First-principles data

Task: estimate the DFT-PBEsol result for orthorhombic Ca2PaB6C6 (No. 55).
Answer: volume 10.2 Å³/atom

Task: estimate the r²SCAN+U result for K2Ba(VO)2(P2O7)2 (Cm).
Answer: volume 15.1 Å³/atom

Q: What does r²SCAN+rVV10 give for monoclinic KAgZrTe2S (No. 11)?
A: The volume is 27.6 Å³/atom.

Task: estimate the DFT (r2SCAN) result for orthorhombic ThSnGe (No. 63).
Answer: volume 25.8 Å³/atom

Q: What does DFT (r2SCAN) give for rhombohedral GeSi7C8 (No. 160)?
A: The volume is 10.7 Å³/atom.

Q: What does hybrid DFT (HSE06) give for K7NaSn8O12 (R32)?
A: The volume is 21.2 Å³/atom.

Task: estimate the DFT (r2SCAN) result for cubic In2GaO4 (No. 227).
Answer: volume 13.0 Å³/atom

In experiments on CuScO2 (R-3m), the volume is 12.75 Å³/atom (diffraction).
Task: estimate the DFT (r2SCAN) result for 3R-copper scandium oxide.
Answer: volume 12.7 Å³/atom

Q: What does DFT (r2SCAN) give for tetragonal Ta3Ni11H2Te2 (No. 139) (no spin)?
A: The volume is 13.0 Å³/atom.

Task: estimate the hybrid DFT (HSE06) result for monoclinic La2HfO5 (No. 15).
Answer: volume 15.2 Å³/atom

Task: estimate the DFT (r2SCAN) result for orthorhombic Sr2CoAlO5 (No. 46).
Answer: volume 13.0 Å³/atom

Q: What does DFT (r2SCAN) give for tetragonal Mg3MoO4(SO4)2 (No. 141)?
A: The volume is 11.0 Å³/atom.

Q: What does DFT (r2SCAN) give for hexagonal KGa2W6N9 (No. 174)?
A: The volume is 12.2 Å³/atom.

Task: estimate the DFT (r2SCAN) result for tetragonal Mn5GeB2 (No. 140).
Answer: volume 10.8 Å³/atom

Experimentally, Ta2O5 (Pmmm) has a volume of 12.73 Å³/atom (diffraction).
Task: estimate the DFT (r2SCAN) result for tetragonal ditantalum pentoxide (Ta2O5) (No. 87).
Answer: volume 16.1 Å³/atom

Q: What does DFT (r2SCAN) give for Li2Pt2Ti2O9 (P-1)?
A: The volume is 10.6 Å³/atom.